First-principles data

| Compound | Symmetry | Case | Method | Result | measured |
|---|---|---|---|---|---|
| CaRu2O6 | P-31m | - | r2SCAN | formation energy -1.66 eV/atom | - |
| YPt2Be2 (001) | I4/mmm | - | LDA | surface energy 1.84 J/m2 | - |
| Nb4O3N | Pm-3m | - | r2SCAN | width of the clear window above the lowest plasmon 0.00 eV; width of the hyperbolic range of photon energy 0.00 eV; chroma C* 0.0; lightness L* 92; redness a* 0.00; yellowness b* 0.0 | - |
| InAl2Sb3 | Cc | - | a model fitted to full electron-phonon transport (PBEsol, on bands fitted to HSE06's, with spin-orbit coupling) | best power factor with holes, as a mean over directions, by a model fitted to full matrix elements 26 μW/(cm K²) | - |
| L10 MnGa (110) | - | - | r2SCAN | surface energy 1.31 J/m2 | - |
| luzonite-type In0.75Ga0.25As | P-43m | - | r2SCAN+rVV10 | lattice thermal conductivity along a at 300 K by the Boltzmann equation in r2SCAN 18.07 W/(m K); lattice thermal conductivity along b at 300 K by the Boltzmann equation in r2SCAN 18.07 W/(m K); lattice thermal conductivity along c at 300 K by the Boltzmann equation in r2SCAN 18.07 W/(m K); free path beyond which half of the heat is carried at 300 K by the Boltzmann equation in r2SCAN 286.1 nm; mean lattice thermal conductivity with one isotope of each element at 300 K by the Boltzmann equation in r2SCAN 18.11 W/(m K); share of the heat-carrying phonons' scattering that is by four-phonon collisions at 300 K by the Boltzmann equation in r2SCAN 15.4 % | In0.75Ga0.25As (alloy, F-43m): thermal conductivity 0.08 W/(cm K) (polycrystal, 300 K) |
| NaYTiNbO6 | P21 | - | r2SCAN+rVV10 | spin polarisation of the current, negative for the minority spin 100 %; root-mean-square Fermi velocity 1.85 10⁵ m/s; lowest plasma frequency of any direction 1.31 eV; resistivity times mean free path 45.6 10⁻¹⁶ Ω m²; resistivity times mean free path, along the best axis 32.1 10⁻¹⁶ Ω m²; resistivity times mean free path, along the worst axis 68.3 10⁻¹⁶ Ω m² | - |
| Ba5C24F8 | P-3 | - | r2SCAN | formation energy -1.36 eV/atom | - |
| Ra6IrAu | R3 | - | r2SCAN | magnetic moment 0.00 μB/atom | - |
| Li3BaYCd2Sb4 | P3m1 | - | HSE06 | computed band gap 0.62 eV | - |
| (ClF2)(PF6) | Pcca | - | r2SCAN+rVV10 | volume 12.5 Å³/atom | - |
| NaVMoO6 | P1 | - | r2SCAN+rVV10 | computed band gap 2.23 eV | - |
| Sr2PdO3 | Immm | carriers: electrons, per-atom: 0.1 | r2SCAN | superconducting temperature with 0.1 electrons per atom in r2SCAN 0.0 K; superconducting temperature by anisotropic theory with 0.1 electrons per atom in r2SCAN 0.0 K; electron-phonon coupling λ with 0.1 electrons per atom in r2SCAN 0.15; logarithmic mean energy of the phonons that couple with 0.1 electrons per atom in r2SCAN 36.8 meV | - |
| chalcopyrite CuInS2 | I-42d | - | HSE06 | formation energy -0.64 eV/atom | formation enthalpy -222 kJ/mol, or -0.574 eV per atom (give or take 0.034, from 902 to 1,110 K, by Knudsen-cell mass spectrometry) |
| RbBa4Zr4N8F | P4/nmm | - | r2SCAN with the gap of HSE06, with independent particles | film's extinction coefficient k at 193 nm 1.25; film's refractive index n at 193 nm 2.28 | - |
| BaNiO3 (barium nickelate) | P63cm | temperature: 300 | HSE06 | lattice thermal conductivity along c at 300 K by the Boltzmann equation in HSE06 39.14 W/(m K) | - |